Simulation summary

r²SCAN gives Co2NiSi6 [C2/c] (remark: doubtful: it includes the strain energy of another functional's geometry) an energy of formation of -0.43 eV per atom. LAK gives Ti3V3Al2C4 [P-3m1] (remark: doubtful: it includes the strain energy of another functional's geometry) an energy of formation of -0.73 eV per atom. PBE0@PBE predicts that ordered Ga0.2Al0.8P0.6As0.4 [Imm2] ((001) biaxial strain, ε_∥ = +3%, ε_⊥ = 0) has a theoretical smallest direct gap of 2.860 eV. PBEsol gives NiAs-type VS a volume of 12.8 Å³ per atom. Experiment gives it a volume of 14.21 Å³/atom (diffraction). r²SCAN gives HfSn3S8 [R-3m] ((0001) biaxial strain, ε_∥ = +1.5%, ε_⊥ = 0) a mean electron mass of 0.43 electron masses. r²SCAN gives Ba2BiTaO6 [R-3] (+1.6% isotropic strain within the (0001) plane) a volume of 16.0 Å³ per atom. PET-OMat-S (machine-learned potential) predicts that Ba2LaAg3O7 [Pmmm] has a volume of 16.4 Å³ per atom. r²SCAN gives TaCoCu [Imma] a density of states within about 0.2 eV of the Fermi level of 1.151 states/eV per atom. MACE-MPA-0 (machine-learned potential) gives ZrGe3Si2N8 [Pm] an energy of formation of -0.58 eV per atom. PW91 gives TiSn3S8 [R-3m] (cell parameters taken from ZrSn3S8) a theoretical smallest direct gap of 0.403 eV. TPSS predicts that KSn2 [Fd-3m] (cell parameters taken from KBi2) (remark: doubtful) has a density of states within about 0.2 eV of the Fermi level of 0.990 states/eV per atom. PBEsol predicts that La2ScAlO6 [P4/mmm] (at 10 GPa) has a lattice constant a of 5.397 Å, a lattice constant c of 3.878 Å, a density of 6.554 g/cm³ and a mean distance to the nearest neighbour of 2.032 Å. SCAN gives CsTi2P2 [I4/mmm] (cell parameters taken from CsMn2P2) a density of states within about 0.2 eV of the Fermi level of 0.723 states/eV per atom. r²SCAN gives Zr2Si3C5 [P3m1] a hole mass (harmonic mean over directions) of 0.474 m_e. BLYP gives Ni3Fe [Pmmn] a net moment of 1.13 μB per atom. In experiments on Ni3Fe (Cu3Au type, Pm-3m), the saturation moment per atom is 1.2 μB (ordered, approximate). PBE gives Ni2InSb [Pmma] a density of states within about 0.2 eV of the Fermi level of 0.467 states/eV per atom. PET-OMat-S+D3(BJ) (machine-learned potential) predicts that ordered W0.25Mo0.75S2 [P-6m2] (+2% isotropic strain within the (0001) plane) has a volume of 18.1 Å³ per atom. GW (G0W0 from PBE) gives 6H-SiC [P63mc] (started as P63mc) a theoretical band gap of 2.90 eV. Experiment gives SiC (P63mc) a band gap of 2.9 eV (6H). WC predicts that LiAlBiNbO6 [Pm] (remark: doubtful) has a mean electron mass of 1.47 electron masses. optB88-vdW predicts that Sc2AsPO8 [I-4m2] (ε_[100] = +3%, uniaxial) has a hole mass (harmonic mean over directions) of 2.931 m_e. PBE predicts that CoAuC2Se2 [Pc] (-0.5% isotropic strain within the (001) plane) has a lattice constant a of 5.397 Å, a lattice constant b of 5.598 Å, a lattice constant c of 5.425 Å, a density of 8.873 g/cm³, a mean distance to the nearest neighbour of 1.996 Å and a shortest distance from C to its first shell of neighbours of 1.945 Å. LDA predicts that ThSb2 [P4/nmm] has a density of states within about 0.2 eV of the Fermi level of 0.390 states/eV per atom. PBEsol predicts that LiZnPO4 [I-4] (ε_[001] = +1%, uniaxial) has a lattice constant a of 4.705 Å, a lattice constant c of 7.494 Å, a density of 3.349 g/cm³, a mean distance to the nearest neighbour of 1.673 Å, a shortest distance from Li to its first shell of neighbours of 1.987 Å and a longest distance from Li to its first shell of neighbours of 1.987 Å. PBEsol gives ordered SrHf0.5Ti0.5O3 [Amm2] (remark: doubtful) a hole mass (harmonic mean over directions) of 1.329 m_e. LDA gives GeBi2Sb2Se7 [P3m1] (-1% isotropic strain within the (0001) plane) (remark: doubtful: the gap is so narrow that the bands may be crossed or inverted) a theoretical band gap of 0.09 eV. HSE06 predicts that ordered MoS0.25Se0.25Te1.5 [P3m1] has a theoretical smallest direct gap of 0.310 eV. PET-OMAD-S+D3(BJ) (machine-learned potential) predicts that WMoSe4 [P-6m2] (+2.25% biaxial strain in the (0001) plane, other dimensions held) (remark: without LO-TO splitting) has a top optical phonon of 347 cm⁻¹. PET-OMat-S (machine-learned potential) predicts that TaVCo2 [P4/mmm] has a bulk modulus of 190 GPa. SevenNet-l3i5+D3(BJ) (machine-learned potential) gives LaYO3 [P3m1] (-1.5% biaxial strain in the (10-10) plane) a lowest optical phonon at the zone centre (negative if imaginary) of 114.5 cm⁻¹. PBEsol predicts that Ta2O5 [C2/m] (initial structure: C2) has a volume of 17.9 Å³ per atom. When Ta2O5 (Pmmm) is measured, the volume is 12.73 Å³/atom (diffraction). HSE06@PBE predicts that cubic PbZrO3 [Pm-3m] (at 6 GPa) has a theoretical smallest direct gap of 3.493 eV. r²SCAN gives Mg3Cd3SeTe5 [P3m1] (+2.4% isotropic strain within the (10-10) plane) a mean electron mass of 0.16 electron masses.